Ta2Se in P4/nmm was studied in r2SCAN+rVV10, where its ΔEf equals -0.5 eV per atom.

Within r2SCAN+rVV10, PrOBr in P4/nmm (T/K = 300) is found to have a lattice thermal conductivity along the a axis of 7.8 W m⁻¹ K⁻¹, a lattice thermal conductivity κl in the b direction of 7.8 W m⁻¹ K⁻¹ and a κ_lat (c axis) of 2.1 W m⁻¹ K⁻¹.

RhDySr3O6 in R-3c (T/K = 300) was studied in DFT (r2SCAN), where its median free path of the heat carriers equals 28 nm, its median group velocity vg of the heat carriers equals 2.9 km s⁻¹ and its median lifetime of heat-carrying phonons equals 8.3 ps.

Cu2Sr2O5 in Pbam was studied in r2SCAN+SOC (remark: The undoped crystal's own electrons and holes change the coefficient by 10 μV/K or more up to 10²¹ per cm³ at 300 K, up to 10²¹ at 600 K and up to 10²¹ at 900 K, and the second set's often at heavier doping and lower temperature too. Those values, of which some even have their sign reversed, hang on the overlap, and on giving electrons and holes the same relaxation time. r2SCAN can close a real gap. HSE06 gives these bands a gap of 0.29 eV), where its intrinsic electrical conductivity in the a direction divided by the relaxation time at 300 K equals 23 ×10¹⁸ per Ω m s, its intrinsic electrical conductivity in the a direction divided by the relaxation time at 600 K equals 22 ×10¹⁸ per Ω m s, its intrinsic electrical conductivity in the a direction divided by the relaxation time at 900 K equals 21 ×10¹⁸ per Ω m s, its undoped electrical conductivity over relaxation time along the b axis at 300 K equals 11 ×10¹⁸ per Ω m s, its undoped electrical conductivity over relaxation time along the b axis at 600 K equals 11 ×10¹⁸ per Ω m s and its undoped electrical conductivity over relaxation time along the b axis at 900 K equals 12 ×10¹⁸ per Ω m s.

Al4Sc2Sr6O15 in C2 was studied in DFT (r2SCAN), where its most intense Raman peak equals 685 cm^-1, its percentage of the total Raman spectral area in the strongest line equals 8, its scattering efficiency of the strongest Raman line equals 8.6 ×10⁻⁹ per cm per sr, its combined scattering efficiency of all Raman-active modes equals 110 ×10⁻⁹ per cm per sr and its average high-frequency dielectric constant ε∞ equals 3.38.

Within r2SCAN+SOC, MgSrBaAs2 in Cmc2_1 is found to have an intrinsic a-axis thermopower at 600 K of -643 uV/K, an intrinsic a-axis thermopower at 900 K of -472 uV/K, a Seebeck tensor component Sbb at 600 K without doping of -282 uV/K, a Seebeck tensor component Sbb at 900 K without doping of -176 uV/K, a c-axis Seebeck coefficient αc (undoped, T = 600 K) of 161 uV/K and a c-axis Seebeck coefficient αc (undoped, T = 900 K) of 66 uV/K.

Within DFT (r2SCAN), La2NHTe in I-4m2 (T/K = 300) is found to have a phononic part of the thermal conductivity of 5.5 W m⁻¹ K⁻¹, an isotope-pure lattice thermal conductivity (LTC) of 5.6 W m⁻¹ K⁻¹, a phonon thermal conductivity κph in grains of size 100 nm of 4.0 W m⁻¹ K⁻¹, a thermal diffusivity of the lattice of 3.7 mm²/s, a constant-volume heat capacity of 1.47 MJ/(m³ K) and a heat-capacity-weighted mean anharmonic linewidth relative to frequency (%) of 1.5.

W2SeS3 in P-6m2 was studied in r2SCAN+rVV10, where its compressive thermal stress along a per unit temperature rise in a fixed cell at 300 K equals 1.8 MPa/K, its ∂Pb/∂T at constant strain at 300 K equals 1.8 MPa/K and its temperature derivative of thermal pressure in the c direction at 300 K equals 0.57 MPa/K.

Electrons in the conduction band of 1T-TiSe2 was studied in r2SCAN+SOC (remark: The undoped crystal's own electrons and holes change the coefficient by 10 μV/K or more up to 10²¹ per cm³ at 300 K, up to 10²¹ at 600 K and up to 10²¹ at 900 K, and the second set's often at heavier doping and lower temperature too. Those values hang on the overlap, and on giving electrons and holes the same relaxation time. r2SCAN can close a real gap. HSE06 gives these bands no gap), where its Seebeck coefficient at 900 K and a carrier concentration of 1e+18 cm⁻³ equals -16 uV/K, its Seebeck coefficient at 900 K and a carrier concentration of 1e+19 cm⁻³ equals -16 uV/K, its Seebeck coefficient at 900 K and a carrier concentration of 1e+20 cm⁻³ equals -21 uV/K and its Seebeck coefficient at 900 K and a carrier concentration of 1e+21 cm⁻³ equals -53 uV/K.

GaLi3Cs2O4 in Ibam was studied in DFT (r2SCAN), where its √⟨u_a²⟩ of Cs at 298 K equals 0.149 Å, its RMS atomic displacement (Cs, b axis, 298 K) equals 0.150 Å, its u_rms,∥c(Cs, 298 K) equals 0.140 Å, its √⟨u_a²⟩ of Li at 298 K equals 0.105 Å, its RMS atomic displacement (Li, b axis, 298 K) equals 0.103 Å and its u_rms,∥c(Li, 298 K) equals 0.128 Å.

Within r2SCAN+SOC, electrons in the conduction band of InLaTeO6 in P312 is found to have a Seebeck coefficient at 300 K and a carrier concentration of 1e+18 cm⁻³ of -408 uV/K, a Seebeck coefficient at 300 K and a carrier concentration of 1e+19 cm⁻³ of -218 uV/K and a Seebeck coefficient at 300 K and a carrier concentration of 1e+20 cm⁻³ of -72 uV/K.

Within DFT (r2SCAN), Ru3Ta in P-6m2 is found to have a compressive thermal stress along a per unit temperature rise in a fixed cell at 300 K of 6.9 MPa/K, a ∂Pb/∂T at constant strain at 300 K of 6.9 MPa/K and a temperature derivative of thermal pressure in the c direction at 300 K of 1.9 MPa/K.

Within DFT (r2SCAN), V3Ca5O12F in P-1 is found to have a ΔEf of -3.2 eV per atom.

MnMoTeO6 in P21212 was studied in r2SCAN+U+rVV10 and HSE06, where its 11 component of the elastic stiffness tensor in Voigt notation equals 154 GPa, its 12 component of the elastic stiffness tensor in Voigt notation equals 75.6 GPa, its 13 component of the elastic stiffness tensor in Voigt notation equals 37.2 GPa, its 22 component of the elastic stiffness tensor in Voigt notation equals 148 GPa, its 23 component of the elastic stiffness tensor in Voigt notation equals 20.2 GPa and its 33 component of the elastic stiffness tensor in Voigt notation equals 87.0 GPa.

SrCu2O3 in Cmmm (at 600 K) was studied in DFT (r2SCAN), where its phononic part of the thermal conductivity equals 4.0 W m⁻¹ K⁻¹, its isotope-pure lattice thermal conductivity (LTC) equals 4.0 W m⁻¹ K⁻¹, its phonon thermal conductivity κph in grains of size 100 nm equals 3.2 W m⁻¹ K⁻¹, its thermal diffusivity of the lattice equals 1.3 mm²/s, its constant-volume heat capacity equals 2.99 MJ/(m³ K) and its heat-capacity-weighted mean anharmonic linewidth relative to frequency (%) equals 5.6.

As measured, Rh2O3 (phase not stated) has a formation enthalpy of -91.5 kcal/mol (298 K). Rh2O3 in R-3c was studied in DFT (r2SCAN), where its ΔEf equals -0.9 eV per atom.

Measurements on MoB2 (R-3m) find a linear thermal expansion coefficient of 6.8 10⁻⁶/K (powder, along c, 300 K, high-temperature X-ray diffraction). Within DFT (r2SCAN), β-MoB2 is found to have an average linear thermal expansion coefficient at 100 K of 1.3 ppm/K, an average linear thermal expansion coefficient at 200 K of 3.3 ppm/K, an average linear thermal expansion coefficient at 300 K of 4.8 ppm/K, an average linear thermal expansion coefficient at 400 K of 5.7 ppm/K, an average linear thermal expansion coefficient at 500 K of 6.2 ppm/K and an average linear thermal expansion coefficient at 700 K of 6.8 ppm/K.

WLa2O6 in Pmn2_1 was studied in DFT (r2SCAN), where its La-projected mean phonon frequency equals 134 cm^-1, its W-projected mean phonon frequency equals 191 cm^-1 and its O-projected mean phonon frequency equals 415 cm^-1.

MoBa2O5 in I4mm was studied in DFT (r2SCAN), where its high-frequency dielectric constant equals 3.43, its ionic part of the relative permittivity equals 12.5, its refractive index (RI) equals 1.85, its linear birefringence equals 0.096, its reflectivity below the band gap equals 0.089 and its αe equals 15.7 Å³ per formula unit.

Sc4C3 in I-43d was studied in DFT (r2SCAN) (remark: signs depend on the cell's orientation), where its piezoelectric constant d14 equals 19.9 pC/N.

Within DFT (r2SCAN), Ca2YVO6 in P21/c is found to have an average LO phonon energy of 76 meV.

ErCsSiS4 in P2_12_12_1 was studied in r2SCAN+rVV10, where its specific heat at constant volume at 298 K equals 0.338 J/(g K).

Rb2NaMnO4 in P21/m was studied in r2SCAN+U, where its Rb-projected mean phonon frequency equals 81 cm^-1, its Na-projected mean phonon frequency equals 217 cm^-1, its Mn-projected mean phonon frequency equals 361 cm^-1 and its O-projected mean phonon frequency equals 382 cm^-1.

Electrons in the conduction band of ZnCa2F6 in P2_1/c was studied in r2SCAN+SOC, where its Seebeck coefficient at 600 K and a carrier concentration of 1e+18 cm⁻³ equals -514 uV/K, its Seebeck coefficient at 600 K and a carrier concentration of 1e+19 cm⁻³ equals -318 uV/K and its Seebeck coefficient at 600 K and a carrier concentration of 1e+20 cm⁻³ equals -139 uV/K.

Within r2SCAN+SOC, Bi2SmO4Cl in P4/mmm is found to have a 900 K thermoelectric power (TEP) without doping of -595 uV/K.

MnBiCa2O6 in Cmc2_1 (T/K = 300) was studied in r2SCAN+U, where its phononic part of the thermal conductivity equals 2.0 W m⁻¹ K⁻¹, its isotope-pure lattice thermal conductivity (LTC) equals 2.0 W m⁻¹ K⁻¹, its phonon thermal conductivity κph in grains of size 100 nm equals 1.5 W m⁻¹ K⁻¹, its thermal diffusivity of the lattice equals 0.86 mm²/s, its constant-volume heat capacity equals 2.27 MJ/(m³ K) and its heat-capacity-weighted mean anharmonic linewidth relative to frequency (%) equals 3.4.

Within r2SCAN+SOC, electrons in Hg2GeSiP4 in I-4 is found to have a Seebeck coefficient at 900 K and a carrier concentration of 1e+18 cm⁻³ of -525 uV/K, a Seebeck coefficient at 900 K and a carrier concentration of 1e+19 cm⁻³ of -338 uV/K, a Seebeck coefficient at 900 K and a carrier concentration of 1e+20 cm⁻³ of -176 uV/K and a Seebeck coefficient at 900 K and a carrier concentration of 1e+21 cm⁻³ of -86 uV/K.

Rb2ZnBr4 in Pnma was studied in r2SCAN+rVV10 (remark: has imaginary modes), where its most negative phonon frequency equals -11 cm^-1, its phonon cut-off frequency ν_max equals 244 cm^-1 and its ωLO,max at Γ equals 244 cm^-1.

AgMgIrF6 in P-31c (at 600 K) was studied in DFT (r2SCAN), where its median free path of the heat carriers equals 3.8 nm, its median group velocity vg of the heat carriers equals 1.7 km s⁻¹ and its median lifetime of heat-carrying phonons equals 2.3 ps.

AlGa7O12 in P-1 was studied in DFT (r2SCAN), where its F_vib(50 K) equals 75 meV per atom, its F_vib(100 K) equals 75 meV per atom, its F_vib(200 K) equals 68 meV per atom, its F_vib(298 K) equals 54 meV per atom, its F_vib(600 K) equals -21 meV per atom and its F_vib(1000 K) equals -175 meV per atom.

Within r2SCAN and HSE06, Cu(BF4)F in C2/c is found to have a highest LO frequency of the IR-active modes of 1190 cm^-1.

Within DFT (r2SCAN), TiK2O3 in Cmcm is found to have an average volume per atom of 16 Å^3/atom.